hybrid DFT (HSE06) run on potassium lithium arsenide K2LiAs [R3m] (remark: without LO-TO splitting) finished: highest-frequency Γ mode without LO–TO splitting = 279 cm-1
DFT (r2SCAN) run on chalcopyrite copper gallium selenide [I-42d] finished: lattice parameter along the a axis = 5.610 Å, c-axis lattice parameter = 11.10 Å, theoretical density = 5.536 g/cm3, ⟨d_NN⟩ = 2.415 Å, mean interatomic distance between selenium and its 4 nearest neighbouring atoms = 2.421 Å; vs expt.: a = 5.61, c = 11 Å (chalcopyrite, 298 K), density = 5.56 g/cm³ (chalcopyrite)
DFT (r2SCAN) run on 8H-zinc sulphide, pressurized to 3 GPa finished: volume change = -3.471 %
TASK run on Zn7S2Se3Te2 [R3m] finished: theoretical band-gap energy = 1.73 eV
DFT (r2SCAN) run on 3C-silicon carbide finished: bulk modulus = 227 GPa; vs expt.: bulk modulus = 224 GPa (β (cubic))
hybrid DFT (HSE06) run on indium gold iodide InAuI2 [C2/m], uniaxial [100] strain of -0.5% finished: average volume per atom = 42.3 Å³ per atom
hybrid DFT (HSE06) run on AgNO3 [R3c] finished: theoretical lowest direct bandgap = 3.124 eV
SevenNet-0 (machine-learned potential) run on ordered Mg0.4Zn0.6S0.8Te0.2 [R3m] finished: elastic stiffness constant C44 = 2.18 GPa, Poisson's ratio (Hill) = 0.423, aggregate compressional wave velocity V_P = 4.361 km/s, transverse elastic wave velocity in the polycrystal = 1.594 km/s, Θ_D (elastic) = 189.2 K
DFT (PBEsol) run on Rb2AgRhF6 [Fm-3m], on the lattice of Cs2AgRhF6 finished: optical anisotropy Δn (n_e − n_o) = 0.000
DFT (r2SCAN) run on intermetallic LaZn2Al2 [I4/mmm] finished: average volume per atom = 19.8 Å³ per atom; vs expt.: volume = 20.29 Å³/atom (diffraction)
PET-MAD-S 1.6 (machine-learned potential) run on SnS2 [Pna21] finished: average volume per atom = 27.9 Å³ per atom
MACE-MPA-0 (machine-learned potential) run on RbKAgNbO4 [I-4] finished: arithmetic mean of the Voigt and Reuss shear moduli = 10.76 GPa, Young's modulus (Voigt–Reuss–Hill average) = 29.45 GPa, elastic stiffness constant C11 = 51.29 GPa, elastic stiffness constant C12 = 27.18 GPa, elastic stiffness constant C13 = 33.22 GPa, elastic stiffness constant C33 = 46.18 GPa
PET-OMAD-S (machine-learned potential) run on intermetallic Ru2IrCuAl2 [F222] (remark: without LO-TO splitting) finished: highest-frequency Γ mode without LO–TO splitting = 398 cm-1
hybrid DFT (HSE06) run on intermetallic Zr6WPt [I4/mmm], uniaxial [110] strain of -0.8% (remark: without LO-TO splitting) finished: highest-frequency Γ mode without LO–TO splitting = 210 cm-1
N12 run on scandium indium sulfide ScInS2 [P63/mmc], -1.5% (0001) biaxial strain finished: average volume per atom = 21.0 Å³ per atom
DFT (PBEsol) run on SnPb [P4/mmm] finished: theoretical band-gap energy = 0.00 eV
DFT (PBEsol) run on SrCa2O3 [Immm] finished: bulk modulus = 88 GPa
SevenNet-l3i5 (machine-learned potential) run on magnesium indium oxide Mg3In2O6 [R3m] finished: elastic stiffness constant C44 = 48.21 GPa, Poisson's ratio (Hill) = 0.325, aggregate compressional wave velocity V_P = 6.217 km/s, transverse elastic wave velocity in the polycrystal = 3.167 km/s, Θ_D (elastic) = 447.2 K
N12 run on silver copper sulfide [Cmcm] finished: E_form = -0.07 eV per atom
DFT (PBEsol) run on intermetallic V3Mo5 [P4/mmm] finished: near-Fermi-level density of states (DOS, window half-width ≈ 0.2 eV) = 0.564 states/eV per atom, arithmetic mean of the Voigt and Reuss shear moduli = 96.41 GPa, Young's modulus (Voigt–Reuss–Hill average) = 256.5 GPa, elastic stiffness constant C11 = 446.8 GPa, elastic stiffness constant C12 = 152.4 GPa, elastic stiffness constant C13 = 155.8 GPa
MS1 run on Hf2CSb [P63/mmc] finished: E_form = -0.79 eV per atom
DFT (PBEsol) run on V3Zn [Cmmm] finished: bulk modulus = 173 GPa
B3LYP run on Al3InP4 [Cm] (remark: doubtful: it includes the strain energy of another functional's geometry) finished: E_mix (ref. InP and AlP, both P63mc) = 20.51 meV atom⁻¹
DFT (PBEsol) run on dipotassium oxide [Pnma] finished: directionally averaged hole effective mass (harmonic mean) = 3.237 m0, arithmetic mean of the Voigt and Reuss shear moduli = 12.77 GPa, Young's modulus (Voigt–Reuss–Hill average) = 32.87 GPa, Poisson's ratio (Hill) = 0.287, aggregate compressional wave velocity V_P = 4.017 km/s